Calculated properties

With LDA, we obtain for LiH4WNS4 (I-4) a V/N of 15 Å³ per atom.
Calculations on ordered In0.8Ga0.2P0.8As0.2 (I-4m2) (P = 1 GPa) with r2SCAN yield a V/N of 25 Å³ per atom.
Calculations on ordered Mg0.5Zn0.5S0.75Se0.25 (P3m1) (uniaxially strained by -1% along [11-20]) with r2SCAN yield a V/N of 22 Å³ per atom.
With optB86b-vdW, we obtain for cubic dicalcium germanide a V/N of 30 Å³ per atom. Experimentally, Ca2Ge (P63mc) has a volume of 31.39 Å³/atom (diffraction).
Calculations on NiCo2SiGe (P-6m2) with revTPSS yield a V/N of 12 Å³ per atom.
With HSE06, we obtain for PdIrTi6 (I4/mmm) a V/N of 16 Å³ per atom.
Calculations on Co2BaO6 (P-31m) with LDA (remark: doubtful) yield a V/N of 12 Å³ per atom.
With r2SCAN+rVV10, we obtain for BiTi2SbAs2 (Cm) a V/N of 20 Å³ per atom.
Calculations on BiYNa2O4 (P2/m) with optB86b-vdW yield a V/N of 14 Å³ per atom.
Calculations on zinc-blende aluminium antimonide (uniaxially strained by -1% along [110]) with HSE06 yield a V/N of 29 Å³ per atom. In the lab, unstrained AlSb (F-43m) shows a volume of 28.86 Å³/atom (diffraction).
Calculations on titanium(III) nitride (P-62m) with PBEsol yield a V/N of 10 Å³ per atom. Measurements on TiN (Fm-3m) find a volume of 9.51 Å³/atom (diffraction).
With HSE06, we obtain for AgBaO2 (P4/mmm) a V/N of 17 Å³ per atom.
Calculations on GaGeSe (R-3m) with rVV10 yield a V/N of 25 Å³ per atom.
With LDA, we obtain for InV2 (I4/mmm) a V/N of 15 Å³ per atom.
With PBEsol, we obtain for AlTlPAs (P-4m2) a V/N of 25 Å³ per atom.
Calculations on AgKF2 (P63/mmc) (+3% isotropic strain within the (11-20) plane) with PBEsol yield a V/N of 17 Å³ per atom.